WC predicts that PtAg3 [Pm-3m, no. 221] (under uniaxial strain of +1% in the [001] direction) (remark: without LO-TO splitting) has an ω_max(Γ) of 193 1/cm.
HSE06 hybrid DFT gives V4CrFe [P4/mmm, no. 123] (remark: without LO-TO splitting) an ω_max(Γ) of 374 1/cm.
HSE06+D3(BJ) gives MgPt3S8 [R-3m, no. 166] (remark: without LO-TO splitting) an ω_max(Γ) of 375 1/cm.
r2SCAN meta-GGA gives RbCsMgBrCl3 [I4mm, no. 107] (+2% (001) biaxial strain) (remark: without LO-TO splitting) an ω_max(Γ) of 273 1/cm.
r2SCAN meta-GGA predicts that β-gallia [C2/m, no. 12] (-3% (001) biaxial strain) (remark: without LO-TO splitting) has an ω_max(Γ) of 775 1/cm. In experiments on Ga2O3 (C2/m), the highest zone-centre phonon is 767 cm⁻¹ (at room temperature, by Raman scattering, on a single crystal).
HSE06 hybrid DFT gives YNi3Cu2 [P6/mmm, no. 191] (remark: without LO-TO splitting) an ω_max(Γ) of 301 1/cm.
r2SCAN meta-GGA predicts that cubic BaF2 [Fm-3m] (-0.8% biaxial strain in the (110) plane) (remark: without LO-TO splitting) has an ω_max(Γ) of 250 1/cm. Measurements on unstrained BaF2 (fluorite, Fm-3m) find a highest zone-centre phonon of 240.9 cm⁻¹ (single crystal, 300 K, Raman spectroscopy).
PET-MAD-S 1.6 (machine-learned potential) gives LaAg3In2 [Cmmm] (remark: without LO-TO splitting) an ω_max(Γ) of 206 1/cm.